Compound, Space group, Case, Theory, Volume [Å³ per atom], measured
hexagonal PtRu, "P-6m2, #187", at 4 GPa, AM05, 13.9, -
PdS2, P-3m1, at 3 GPa, PW91, 16.9, PdS2 (Pbca) at ambient pressure: volume = 18.99 Å³/atom (diffraction)
cubic Ag₈S, "F-43m, #216", -, MACE-MPA-0 (machine-learned potential), 21.1, -
TaNbO5, Pmc21, -1.2% biaxial strain in the (010) plane, PBEsol, 16.9, -
GaN, -, -0.5% biaxial strain in the (0001) plane, PBEsol, 11.3, unstrained GaN (P63mc): volume = 11.52 Å³/atom (diffraction)
monoclinic N₂OSiTi, "Cm, #8", -, PBE, 13.3, -
rhombohedral Pb₂STe, "R-3m, #166", +1% biaxial strain in the (11-20) plane, PBEsol, 29.6, -
trigonal AlAs₃B₂, "P3m1, #156", +1.6% biaxial strain in the (0001) plane, rVV10, 18.3, -
Ag2PdSn, Pmm2, -, MACE-MPA-0 (machine-learned potential), 18.2, -
orthorhombic AsGaIn₂Sb₂, "Imm2, #44", +1.5% uniaxial strain along [010], PET-OMAD-S+D3(BJ) (machine-learned potential), 29.4, -
tetragonal Ga₂GeTe₄, "I-4m2, #119", at 3 GPa, MACE-MPA-0 (machine-learned potential), 26.3, -
anatase-type ZrO2, I41/amd, -, PBEsol, 14.2, ZrO2 (P21/c): volume = 11.74 Å³/atom (diffraction)